r²SCAN gives Re2OsC in P-6m2 a V/N of 12.2 Å3/atom.

PBE gives ScFe6Ge4As2 in P6/mmm a maximum local magnetic moment of 2.13 μ_B, a μ_0M_s of 0.00 T, a modulus of the electron spin polarization P(EF) of 0.0 % and an energy of the lowest non-ferromagnetic order relative to the ferromagnetic state of -35 meV per magnetic atom.

r2SCAN+rVV10 predicts that Rb2YBrF4 in P4/mmm has a V/N of 19.8 Å3/atom.

HSE06+D3 gives Li2Hg2S3 in I213 a calculated lowest direct bandgap of 2.25 eV, a crystal density of 5.03 g/cm³ and a formation energy ΔEcp relative to the most competing phases of 145 meV atom⁻¹.

r²SCAN predicts that MgAl2Se4 in P3m1 has a formation energy per atom of -1.12 eV/atom.

r²SCAN gives MgMn6Zn2Sn4 in Amm2 (remark: the magnetic order is undecided) a maximum local magnetic moment of 3.71 μ_B, a μ_0M_s of 0.00 T, a modulus of the electron spin polarization P(EF) of 0.0 % and an energy of the lowest non-ferromagnetic order relative to the ferromagnetic state of -3.5 meV per magnetic atom.

r²SCAN predicts that KNaRu4As4 in P4/mmm has a modulus of elasticity in shear of 36 GPa and a Young's modulus of 92 GPa.

r²SCAN predicts that KPbVO4 in P21 (no spin) has a V/N of 17.7 Å3/atom.

r2SCAN+U+rVV10 gives Fe2O3 in Pnma a V/N of 11.0 Å3/atom. As measured, Fe2O3 (R-3c) has a volume of 10.06 Å³/atom (diffraction).

r²SCAN gives CoOs2Ir5 in P4/nmm a magnetization M of 0.00 μB/atom.

r²SCAN predicts that double perovskite Sr2MnTeO6 in P21/c has a maximum local magnetic moment of 4.09 μ_B, a μ_0M_s of 0.00 T and an energy of the lowest non-ferromagnetic order relative to the ferromagnetic state of -51 meV per magnetic atom.

r²SCAN gives LuFe4Al8 in I4/mmm a crystal density of 5.46 g/cm³, a formation energy ΔEcp relative to the most competing phases of -30 meV atom⁻¹, a cohesion energy of 4.35 eV/atom and a DOS at the Fermi level of 0.45 per eV per atom.

r²SCAN gives ThPtGe in F-43m a V/N of 24.2 Å3/atom.

HSE06 predicts that RhTe6I3 in R-3c has a calculated energy gap of 1.44 eV.

HSE06 gives CsCu2P in R-3m a calculated lowest direct bandgap of 2.34 eV, a crystal density of 4.12 g/cm³ and a formation energy ΔEcp relative to the most competing phases of -22 meV atom⁻¹.

r2SCANh predicts that AcTaO4 in Cmc21 has a calculated lowest direct bandgap of 4.67 eV, a crystal density of 9.22 g/cm³ and a formation energy ΔEcp relative to the most competing phases of -88 meV atom⁻¹.